Simulation summary

[r2SCAN+rVV10] Sb2SiTe4 (space group R-3m, rhombohedral), (0001) surface: ionisation energy = 4.82 eV
[r2SCAN meta-GGA] HoNiGa2 (space group Cmcm), (112) surface, no spin: specific surface energy = 1.44 J m⁻²
[r2SCAN meta-GGA] In4Pd17Se4 (space group I4/m, tetragonal), (1 1 0) surface: specific surface energy = 0.75 J m⁻²
[r2SCAN meta-GGA] Mg4GeN4 (space group P-1, triclinic): ΔHf = -0.82 eV per atom
[DFT-LDA] Cu3PtY4 (space group Pmm2, orthorhombic): magnetization M = 0.00 μB/atom
[r2SCAN meta-GGA] Fe2P-type Pt2Ge: G = 36 GPa, Young's modulus = 101 GPa
[DD-r2SCANH with spin-orbit coupling] In5P3S3 (space group Pmm2, orthorhombic): Eg^dir − Eg (DD-r2SCANH) = 0.00 eV
[r2SCAN meta-GGA] CuNbSi2 (space group P4/nmm, tetragonal), (0 0 1) surface: specific surface energy = 2.16 J m⁻²
[HSE06 hybrid DFT] tetragonal TiSrO3 (space group I4/mcm, tetragonal): ΔHf = -3.27 eV per atom; vs lab value: TiSrO3 (Pm-3m): formation enthalpy = -398.9 kcal/mol
[r2SCAN meta-GGA] hcp Ba (space group P63/mmc): ΔHf = 0.03 eV per atom
[r2SCAN meta-GGA] Ti2NbO6 (space group Cmmm): G = 109 GPa, Young's modulus = 282 GPa
[HSE06+D3] InNaTe2 (space group I4/mcm, tetragonal): V/N = 28.5 A^3/atom; vs lab value: volume = 31.53 Å³/atom (diffraction)
[r2SCAN meta-GGA] LiCu2SbS4 (space group I-42m), (101) surface: specific surface energy = 0.41 J m⁻²
[r2SCAN+rVV10] Hf3Te (space group P4/nmm): ΔHf = -0.39 eV per atom
[r2SCAN meta-GGA] L10 PtCr: B0 = 197 GPa
[r2SCAN meta-GGA] CaNaSi4 (space group R3m, rhombohedral): V/N = 22.2 A^3/atom
[r2SCAN+rVV10] SnCdCu2Se2S2 (space group C2, monoclinic): magnetization M = 0.00 μB/atom
[r2SCAN meta-GGA] Cu2HgIn2S5 (space group C2221): crystallographic density Dx = 5.39 g/cm³, energy above the convex hull of competing phases = 7 meV per atom, atomization energy per atom = 3.34 eV per atom
[r2SCAN meta-GGA] OsHf7O16 (space group Fm-3m, cubic): G = 134 GPa, Young's modulus = 346 GPa
[r2SCAN meta-GGA] Ti2Si (space group I4/mcm, tetragonal), (0 0 1) surface: WF = 4.42 eV
[vdW-DF3-opt2] ZrTiTe4 (space group P2/m), (001) surface: WF = 5.11 eV
[r2SCAN+rVV10] InNi4Sb12 (space group Im-3, cubic): ΔHf = -0.11 eV per atom
[r2SCAN meta-GGA] Ni3MnSc2 (space group P6_3/mmc, hexagonal), (10-11) surface: specific surface energy = 1.93 J m⁻²
[PBE0] Y15CoO32 (space group Cm, monoclinic): calculated bandgap = 3.60 eV